| crystal | symmetry | system | method | remark | result | observed |
|---|---|---|---|---|---|---|
| InGaZnO4 | R3m | (11-20) surface, 6.7 Å film | r2SCAN | - | surface energy γ 1.21 J/m2 | - |
| rutile SnO2 | P42/mnm | (100) surface, 7.2 Å film | PBEsol | - | ionization energy 8.00 eV | SnO2 (P42/mnm): ionisation energy = 8.6 eV |
| TiS2 | P-3m1 | - | optB88-vdW | - | cell volume per atom 19.5 A^3/atom | volume = 18.96 Å³/atom (diffraction) |
| Bi2S3 | R-3m | 2D form, N = 2 layers | r2SCAN+D3(BJ) | - | ionization energy 6.36 eV | - |
| CsY | - | (10-10) film, about 8 Å thick, with Na for the outermost Cs | PBEsol | - | calculated bandgap energy 0.00 eV | - |
| TaMoSSe3 | P3m1 | neutral Se vacancy (site 2 of 3), 24-atom cell | LDA | doubtful | density of states within about 0.4 eV of the Fermi energy 0.522 states/eV per atom | - |
| reidite (ZrSiO4) | I41/a | (0 0 1) slab, t_film = 5.3 Å | PBE | - | E_vac − E_CBM 3.30 eV | - |
| LiNbO3 | - | (10-11) film, about 9 Å thick, with S for the outermost O | LDA | - | E_vac − E_CBM 4.78 eV | - |
| chalcopyrite InCuSe2 | I-42d | - | PBE | doubtful: it includes the strain energy of another functional's geometry | heat of formation -0.38 eV per atom | formation enthalpy = -200 kJ/mol, or -0.52 eV/atom |
| bcc Na | - | - | PBEsol | - | direction-averaged ωp 6.046 eV; direction-averaged resistivity scaling figure of merit (ρ0λ) 13.90 10⁻¹⁶ Ω m² | plasma energy = 5.91 eV (from optical plasma edge, core polarisation neglected) |
| HgSb4 (0 0 1) surface | P21/c | t_film = 14.3 Å | PBE | - | average nearest-neighbor distance 2.851 Å; slab thickness between the outermost nuclei 12.04 Å; minimum distance between any two atoms 2.821 Å | - |
| CuCo (11-20) surface | P-6m2 | t_film = 4.9 Å | PBEsol | - | average nearest-neighbor distance 2.349 Å; slab thickness between the outermost nuclei 3.644 Å; minimum distance between any two atoms 2.297 Å | - |